{"formula": "Hf3V2N5 (hafnium vanadium nitride)", "sg": "R-3m", "xc": "PBE", "mean atomic volume [Å³/atom]": 11}
{"formula": "AgSbAsI", "sg": "Pmc21", "xc": "PBE", "mean atomic volume [Å³/atom]": 31}
{"formula": "W3ReS8 (tungsten rhenium sulfide)", "sg": "P-6m2", "xc": "vdW-DF-cx", "mean atomic volume [Å³/atom]": 18}
{"formula": "YSc2N3 (yttrium scandium nitride)", "sg": "P-3m1", "xc": "PBEsol", "mean atomic volume [Å³/atom]": 12}
{"formula": "lutetium nickel borocarbide", "sg": "I4/mmm", "case": "-0.75% uniaxial strain along [110]", "xc": "MACE-MPA-0 (machine-learned potential)", "mean atomic volume [Å³/atom]": 10}
{"formula": "Pb4SnSe5 (lead tin selenide)", "sg": "I4/mmm", "case": "+0.8% biaxial strain in the (001) plane", "xc": "SevenNet-0 (machine-learned potential)", "mean atomic volume [Å³/atom]": 30}
{"formula": "intermetallic HfCoGa", "sg": "P-62m", "case": "-4.5% biaxial strain in the (10-10) plane", "xc": "optB88-vdW", "mean atomic volume [Å³/atom]": 14}
{"formula": "FeCoAs2 (iron cobalt arsenide)", "sg": "Pmn2_1", "case": "-2.4% biaxial strain in the (001) plane", "xc": "PBEsol", "mean atomic volume [Å³/atom]": 12}
{"formula": "CsVBr3", "sg": "P63/mmc", "case": "spins ferromagnetic", "experiment": "CsVBr3 (P63/mmc): volume = 31.36 Å³/atom (diffraction)", "xc": "PBEsol", "mean atomic volume [Å³/atom]": 31}
{"formula": "PtCoNiSi6 (platinum cobalt nickel silicide)", "sg": "Imm2", "xc": "PET-OMat-S (machine-learned potential)", "mean atomic volume [Å³/atom]": 14}
{"formula": "NaLiCu2O2 (sodium lithium copper oxide)", "sg": "Immm", "xc": "r²SCAN", "mean atomic volume [Å³/atom]": 13}
{"formula": "iridium", "experiment": "volume = 14.15 Å³/atom (diffraction)", "xc": "PW91", "mean atomic volume [Å³/atom]": 15}
{"formula": "Hf2GeO6", "sg": "I4/mmm", "case": "at 8 GPa", "xc": "PET-OMat-S+D3(BJ) (machine-learned potential)", "mean atomic volume [Å³/atom]": 10}
{"formula": "Sr2HfTiO6 (strontium hafnium titanium oxide)", "sg": "P4/mmm", "case": "+1% uniaxial strain along [110]", "xc": "PBEsol", "mean atomic volume [Å³/atom]": 13}
{"formula": "Ag2Br2ClCu", "sg": "P3m1", "xc": "PBE", "mean atomic volume [Å³/atom]": 22}
{"formula": "HInO2", "sg": "Pmn2_1", "case": "-2.4% biaxial strain in the (001) plane", "experiment": "unstrained HInO2 (Pmn21): volume = 9.80 Å³/atom (diffraction)", "xc": "r2SCAN+D4", "mean atomic volume [Å³/atom]": 10}
{"formula": "AsLaP2", "sg": "C2/m", "case": "-1.5% biaxial strain in the (010) plane", "xc": "PBE", "mean atomic volume [Å³/atom]": 22}
{"formula": "CK2SV", "sg": "P-6m2", "xc": "BLYP", "mean atomic volume [Å³/atom]": 24}
{"formula": "MoVTe4 (molybdenum vanadium telluride)", "sg": "P-6m2", "xc": "rev-vdW-DF2", "mean atomic volume [Å³/atom]": 25}
{"formula": "wurtzite InSb", "sg": "P63mc", "case": "-1% biaxial strain in the (0001) plane", "experiment": "unstrained InSb (F-43m): volume = 34.12 Å³/atom (diffraction)", "xc": "PBEsol", "mean atomic volume [Å³/atom]": 34}
{"formula": "Al2BrCl5CsRb", "sg": "Imm2", "xc": "PBE+D3", "mean atomic volume [Å³/atom]": 30}
{"formula": "defect pyrochlore CsO6W2", "case": "+3% biaxial strain in the (001) plane", "xc": "MACE-MPA-0 (machine-learned potential)", "mean atomic volume [Å³/atom]": 17}
{"formula": "half-Heusler AuMnSb", "experiment": "volume = 21.58 Å³/atom (diffraction)", "xc": "revPBE", "remark": "not the ground state", "mean atomic volume [Å³/atom]": 23}
{"formula": "half-Heusler GePtTi", "case": "+1.6% biaxial strain in the (001) plane", "xc": "PBE", "mean atomic volume [Å³/atom]": 18}